Simulation summary

crystal, space group, case, theory, remark, result, expt.
CoPtNi2Si4, "P2_1/m, monoclinic", +0.8% biaxial strain parallel to (001), GFN1-xTB (tight binding), doubtful: it relaxed to a cell whose proportions differ from the given one's by over 8%, volume 14.1 Å³ per atom, -
Mg4TiSnO8, "P2/m, monoclinic", -, LDA+U, -, computed VBM–CBM gap 3.09 eV, -
ZnMn5Ir2, "Amm2, orthorhombic", keeping the MgMn5Ir2 lattice, PBE, doubtful, magnetic moment per atom 0.90 μB per atom, -
CeFeCoGe2, I-4m2, +1% biaxial strain in the (001) plane, PBEsol, doubtful, D(E) averaged from about 0.2 eV below to about 0.2 eV above EF 1.166 states/eV per atom, -
FePt2Cu, P4/mmm, -, PBEsol, not the ground state, volume 13.4 Å³ per atom, -
SiGe, "P-3m1, trigonal", -, LDA, -, lowest optical phonon frequency at Γ (imaginary shown as negative) 63.03 cm-1, -
ZrPdGe2Si2, "C2, monoclinic", -, PBEsol, -, heat of formation -0.30 eV/atom, -
SnGe4Si, "P3m1, trigonal", -2.25% biaxial strain parallel to (11-20), r²SCAN, -, ΔE vs. the undeformed cell 12.09 meV/atom; avg. in-plane stress (+ = tension) -3.614 GPa, -
normal spinel Mg2SnO4, "Fd-3m, cubic", -, revTPSS, -, volume 11.5 Å³ per atom, -
LuScSi2O7, "C2, monoclinic", -, SevenNet-l3i5 (machine-learned potential), -, volume 12.2 Å³ per atom, -
LiCrTiO4, "Imma, orthorhombic", -, PBEsol, -, heat of formation -2.59 eV/atom, -
Th2P2SeS, "P2_1/m, monoclinic", external pressure of 3 GPa, LDA (VWN), -, D(E) averaged from about 0.4 eV below to about 0.4 eV above EF 0.278 states/eV per atom, -
CdHgZnTe3, Imm2, -, Stillinger-Weber (force field), -, incompressibility 46 GPa, -
BiSb3Se4Te2, "R3m, rhombohedral", -, PET-OMAD-S+D3(BJ) (machine-learned potential), -, c44 36.89 GPa; Hill-averaged Poisson ratio 0.312, -
BaZrS3, "P6_3/mmc, hexagonal", -, optB88-vdW, -, computed VBM–CBM gap 0.00 eV, "BaZrS3 (distorted perovskite, Pnma): band gap 1.81 eV (ceramic, 300 K, photoluminescence)"
ScInAlN3, "P3m1, trigonal", -, PET-MAD-S 1.6 (machine-learned potential), -, heat of formation -1.12 eV/atom, -
15R-SiC, "R3m, rhombohedral", +2.4% biaxial strain parallel to (0001), GFN1-xTB (tight binding), -, volume 11.7 Å³ per atom, unstrained SiC (P3m1): volume 10.33 Å³/atom (diffraction)
K2TaAsO6, "Fm-3m, cubic", -, PBEsol, -, Hill-averaged Poisson ratio 0.211; polycrystalline P-wave velocity 7.806 km/s; transverse acoustic velocity vT in polycrystalline form 4.722 km/s; Debye temperature from elastic wave velocities 689.7 K, -
Zn3SeTe2, I-4m2, -, rev-vdW-DF2, -, electron effective mass m* 0.08 mₑ, -
Sn2GeSi5, "Cm, monoclinic", -, GFN1-xTB (tight binding), -, volume 24.3 Å³ per atom, -
ScCu2InO4, "P-3m1, trigonal", -2% uniaxial deformation along [1-100], HSE06, -, computed VBM–CBM gap 1.94 eV, -
Pt2Mo-type VNi2, Immm, +1.5% biaxial strain in the (010) plane, MEAM (force field), doubtful: it relaxed to a cell whose proportions differ from the given one's by over 8%, ΔE vs. the undeformed cell 8.197 meV/atom; avg. in-plane stress (+ = tension) 6.858 GPa, -
GaAl2NAs2, "P3m1, trigonal", -, PBE, -, heat of formation -0.35 eV/atom, -
cubic perovskite RbZnF3, Pm-3m, -, PBE, -, lowest optical phonon frequency at Γ (imaginary shown as negative) 111.8 cm-1; direction-averaged optical dielectric constant 2.480; zero-frequency electronic refractive index (directional average) 1.575; Δn (ne − no) 0.000, "refractive index 1.508 (powder, at 589 nm, grain immersion)"